Computed values

- Ta2WGe2 (P4/mbm): mBEEF calculated band gap 0.00 eV
- Y2Se3 (P-3m1), +2.25% shear strain between [1-100] and [0001]: GW (G0W0@PBEsol) calculated band gap 1.93 eV
- spinel Sc2MgS4, -1.5% uniaxial strain along [001]: DFT-PBEsol (remark: without LO-TO splitting) highest zone-center phonon frequency 365 cm-1
- PtW8 (No. 139): DFT-PBEsol density of states within about 0.2 eV of the Fermi level 0.812 states/eV per atom
- Ni5Ru3 (No. 65): PET-OMat-S (machine-learned potential) formation energy 0.14 eV/atom
- C6H12N2S4 (No. 2), at 4 GPa: r2SCAN+D3(BJ) lattice constant a 5.386 Å, lattice constant b 6.298 Å, lattice constant c 7.241 Å, density 1.853 g/cm³, mean distance to the nearest neighbour 1.201 Å, shortest distance from H to its first shell of neighbours 1.029 Å
- In5GaP4Sb2 (Pmm2), +1.6% biaxial strain in the (010) plane, other dimensions held: DFT-PBEsol energy relative to the unstrained cell 5.497 meV/atom, mean in-plane stress, positive in tension 2.010 GPa
- InAl5Ag12 (No. 189): r2SCAN+SOC density of states within about 0.4 eV of the Fermi level 0.260 states/eV per atom
- RuNb7 (No. 229): MACE-MPA-0 (machine-learned potential) volume 17.5 Å³/atom
- wurtzite ZnTe (P63mc): DFT-r2SCAN volume 28.6 Å³/atom; vs observed: volume 27.59 Å³/atom (diffraction)
- Mg6S5Te (No. 5): DFT-r2SCAN formation energy -1.54 eV/atom
- Ni2Pd3Fe3 (No. 47): BEEF-vdW net magnetic moment 1.37 μB/atom
- Zn7Sc6 (No. 166): DFT-HSE06 formation energy -0.27 eV/atom
- C6H6In2F2S4 (No. 2), at 1 GPa: DFT (LDA) (remark: doubtful) hole mass (harmonic mean over directions) 5.174 m_e
- InCuSe2 (No. 166), -1.5% biaxial strain in the (0001) plane: DFT-HSE06 calculated band gap 0.00 eV; vs observed: unstrained InCuSe2 (chalcopyrite, I-42d): band gap 0.99 eV
- C6H8P2O4 (P21/c): vdW-DF3-opt2 volume 11.4 Å³/atom
- L10 RhV, at 3 GPa: DFT-r2SCAN calculated band gap 0.00 eV
- BiLuMg2O6 (No. 146): HSEsol (remark: doubtful) hole mass (harmonic mean over directions) 1.926 m_e
- C3H5N3O8 (No. 36), -0.5% biaxial strain in the (001) plane: HSE06+D3(BJ) (remark: doubtful) hole mass (harmonic mean over directions) 4.402 m_e
- Pt3CoY2Si4 (No. 115): HSE12s calculated band gap 0.00 eV
- Sn2BiScCa2O9 (No. 65): OFR2 (remark: doubtful) hole mass (harmonic mean over directions) 1.317 m_e
- C4N5S3 (No. 2), +2% uniaxial strain along [010]: rVV10 density of states within about 0.4 eV of the Fermi level 0.184 states/eV per atom, energy relative to the unstrained cell 0.376 meV/atom, uniaxial stress, positive in tension 0.469 GPa
- Pd5Co3 (No. 123), +3% biaxial strain in the (001) plane, other dimensions held: DFT-PBEsol net magnetic moment 0.95 μB/atom
- SnZr2S2Se4 (No. 156): rev-vdW-DF2 calculated smallest direct gap 0.722 eV